Simulation summary

PBE+D3 predicts that BaAl4 (#139) (biaxial ε∥ = +4.5%, (001) plane) (remark: without LO-TO splitting) has a top optical phonon of 305 cm⁻¹.
r²SCAN+rVV10 gives Li2LuIn (#225) a density of states within about 0.2 eV of the Fermi level of 0.194 states/eV per atom and a mean Fermi velocity of 4.440 10⁵ m/s.
PBE gives B1 YS a density of states within about 0.2 eV of the Fermi level of 0.461 states/eV per atom, a mean Fermi velocity of 8.624 10⁵ m/s, a shear modulus (Hill average) of 44.73 GPa, a Young's modulus (Hill average) of 115.9 GPa, an elastic constant C11 of 232.2 GPa and an elastic constant C12 of 25.78 GPa. Experiment gives YS (Fm-3m) a shear modulus of 48.88 GPa (single crystal, isotropic average of ultrasonic single-crystal elastic constants), a Young's modulus of 125.5 GPa (single crystal, isotropic average of ultrasonic single-crystal elastic constants), a C11 of 250 GPa and a C12 of 20 GPa.
MACE-MPA-0 (machine-learned potential) gives P2Se5 (#43) a volume of 34.5 Å³ per atom. In experiments on P2Se5 (P21/c), the volume is 26.97 Å³/atom (295 K, diffraction).
MACE-MPA-0 (machine-learned potential) gives KBaFe4As4 (#12) a shear modulus (Hill average) of 35.21 GPa and a Young's modulus (Hill average) of 93.88 GPa.
r²SCAN+rVV10 predicts that Pb2CuTeO6 (#87) (biaxial ε∥ = +2%, (001) plane) has a mean electron mass of 1.02 electron masses.
PBEsol gives TiNb2Mo3N6 (#156) (+6.75% shear deformation between [11-20] and [1-100]) a computed band gap of 0.00 eV.
PBE+D3(BJ) predicts that P2Se3 (#166) (remark: without LO-TO splitting) has a top optical phonon of 363 cm⁻¹.
PBEsol gives Mg2PtPd (Fm-3m) (+1% uniaxial strain along [111]) a density of states within about 0.2 eV of the Fermi level of 0.367 states/eV per atom and a mean Fermi velocity of 7.667 10⁵ m/s.
PBE predicts that Zr3Nb3CN5 (#8) has a volume of 11.6 Å³ per atom.
PBE predicts that Mo2CoS4 (C2/m) (-1.5% biaxial strain in the (010) plane) has a volume of 14.9 Å³ per atom. Experimentally, unstrained Mo2CoS4 (C2/m) has a volume of 15.82 Å³/atom (diffraction).
PBEsol0 gives Al4As3Sb (#25) (biaxial ε∥ = -2.4%, (100) plane) a computed smallest direct gap of 2.174 eV.